When silica (SiO2) (P6222, hexagonal) is calculated with SCAN (remark: doubtful), the hole mass (harmonic mean over directions) is 2.727 m_e.

We ran rev-vdW-DF2 on MoNbSe6Sn (P3m1, trigonal) and found that its formation energy is -0.47 eV/atom.

When CHf4N (I-4m2, tetragonal) (biaxially strained by -0.75% in the (001) plane) is calculated with PBEsol, the lattice constant a is 4.441 Å, the lattice constant c is 9.432 Å, the density is 13.21 g/cm³, the mean distance to the nearest neighbour is 2.222 Å, the shortest distance from C to its first shell of neighbours is 2.225 Å and the longest distance from C to its first shell of neighbours is 2.230 Å.

We ran PBE+D3 on Se (P3121) (-2.4% biaxial strain in the (0001) plane) and found that its energy relative to the unstrained cell is 4.085 meV/atom and its mean in-plane stress, positive in tension is -0.801 GPa.

We ran Tersoff (force field) on ordered Ge0.25Si0.75 (Cm, monoclinic) (under uniaxial strain of -0.5% in the [100] direction) and found that its energy relative to the unstrained cell is 0.231 meV/atom and its uniaxial stress, positive in tension is -0.711 GPa.

We ran LDA on AgInAsCl (P3m1) (+2% biaxial strain in the (0001) plane, other dimensions held) and found that its energy relative to the unstrained cell is 7.478 meV/atom and its mean in-plane stress, positive in tension is 2.156 GPa.

We ran PBE on a sheet of HfZrO4 (+1% uniaxial strain in its plane, at right angles to a shortest lattice vector) and found that its electron affinity is 3.28 eV.

When ordered Ta0.5Nb0.5N (P-6m2, hexagonal) is calculated with PET-OMat-S (machine-learned potential), the energy relative to the Pmm2 order is 1.437 meV/atom.

We ran SevenNet-l3i5 (machine-learned potential) on iron telluride (FeTe) (Cmcm, orthorhombic) (remark: doubtful: it relaxed to a cell whose proportions differ from the given one's by over 8%) and found that its volume is 18.5 Å³/atom. Measurements on FeTe (P63/mmc) find a volume of 17.67 Å³/atom (diffraction).

When CuGeO2 (P4/nmm, tetragonal) is calculated with LDA, the density of states within about 0.2 eV of the Fermi level is 0.272 states/eV per atom.

We ran r2SCAN on GaIn3As2Sb2 (P3m1) and found that its formation energy is -0.25 eV/atom.

We ran PBEsol on MnS2Zn (Cm, monoclinic) (biaxially strained by +2% in the (010) plane) and found that its volume is 20.0 Å³/atom.

When ordered SnSi2.5Ge2.5C (R3m, rhombohedral) (under uniaxial strain of +1% in the [0001] direction) is calculated with optB88-vdW, the density of states within about 0.4 eV of the Fermi level is 0.103 states/eV per atom.

When As3Sb (Pm, monoclinic) (uniaxial strain ∥ [001]: +1.6%, transverse dimensions constant) is calculated with PBEsol+D3(BJ), the energy relative to the unstrained cell is 3.107 meV/atom and the uniaxial stress, positive in tension is 2.532 GPa.

When Be2S4SeZn3 (R3m, rhombohedral) (under uniaxial strain of +1.6% in the [11-20] direction) is calculated with PBEsol, the hole mass (harmonic mean over directions) is 0.490 m_e, the energy relative to the unstrained cell is 1.395 meV/atom and the uniaxial stress, positive in tension is 1.652 GPa.

We ran r2SCAN+rVV10 on ordered Sc0.5In0.125Al0.25Ga0.125N (P2/m, monoclinic) and found that its hole mass (harmonic mean over directions) is 0.324 m_e.

When tetragonal germanium dioxide (under uniaxial strain of -1.6% in the [100] direction) is calculated with WC, the hole mass (harmonic mean over directions) is 2.580 m_e, the energy relative to the unstrained cell is 0.855 meV/atom and the uniaxial stress, positive in tension is -1.850 GPa.

We ran PBEsol on CuCr2S2Te2 (Cm) (-0.75% biaxial strain in the (100) plane) and found that its density of states within about 0.4 eV of the Fermi level is 0.341 states/eV per atom, its spin polarisation near the Fermi level is 38.21 %, its largest spin moment on one atom is 2.823 μB, its energy relative to the unstrained cell is 0.872 meV/atom and its mean in-plane stress, positive in tension is -0.884 GPa.

We ran PBEsol on scheelite strontium tungstate (biaxially strained by -3% in the (001) plane) (remark: doubtful) and found that its electron effective mass is 3.51 m_e.

We ran optB88-vdW on monoclinic hafnium oxide (P21/c, monoclinic) (sheared by +3.6% between the [001] and [010] axes) and found that its electron effective mass is 1.52 m_e.

We ran PBE on A15 Nb3Pt (Pm-3n, cubic) (remark: doubtful: it includes the strain energy of another functional's geometry) and found that its formation energy is -0.40 eV/atom.

When zinc germanium arsenide (ZnGeAs2) (R3m, rhombohedral) is calculated with PET-OMAD-S (machine-learned potential), the energy relative to the I-42d structure is 53.01 meV/atom.

We ran PBEsol on a free-standing 2D crystal of NbO4W and found that its formation energy is -2.20 eV/atom.

We ran PBEsol on B2 MnPt (remark: not the ground state) and found that its volume is 14.5 Å³/atom. In the lab, MnPt (P4/mmm) shows a volume of 14.66 Å³/atom (diffraction).

We ran PET-MAD-S 1.6+D3(BJ) (machine-learned potential) on arsenic triiodide (AsI3) (R-3, rhombohedral) (under uniaxial strain of +1% in the [1-100] direction) and found that its energy relative to the unstrained cell is 0.248 meV/atom and its uniaxial stress, positive in tension is 0.200 GPa.

We ran PBEsol on NbO6Sr2Ti (P4/mmm, tetragonal) (under uniaxial strain of +2.4% in the [110] direction) and found that its density of states within about 0.2 eV of the Fermi level is 0.194 states/eV per atom, its energy relative to the unstrained cell is 5.093 meV/atom and its uniaxial stress, positive in tension is 5.694 GPa.

When PbMn2SeTe2 (Imm2) is calculated with r2SCAN, the magnetic moment is 1.67 μB/atom.

We ran PET-OMat-S (machine-learned potential) on Hf2KLuSe6 (Amm2, orthorhombic) and found that its volume is 29.1 Å³/atom.

When niobium carbide (NbC) (Fm-3m, cubic) (at the lattice parameters of HfC) is calculated with PET-OMAD-S (machine-learned potential), the longitudinal speed of sound in a polycrystal is 6.819 km/s, the transverse speed of sound in a polycrystal is 3.837 km/s and the elastic Debye temperature is 551.4 K. In the lab, unstrained NbC (NaCl type, Fm-3m) shows a Debye temperature of 761 K (calorimetric).

We ran r2SCAN on Li2HN (R3m) and found that its lattice constant a is 3.561 Å, its lattice constant c is 8.974 Å, its density is 1.461 g/cm³ and its mean distance to the nearest neighbour is 1.457 Å. In experiments on Li2HN (anti-fluorite, Fm-3m), the density is 1.48 g/cm³.

When BaLaLiO6Te (F-43m, cubic) (at 16 GPa) is calculated with r2SCAN, the volume is 11.5 Å³/atom.

When CO4Sn (Cc, monoclinic) is calculated with PBEsol, the shortest distance from C to its first shell of neighbours is 1.370 Å and the longest distance from C to its first shell of neighbours is 1.432 Å.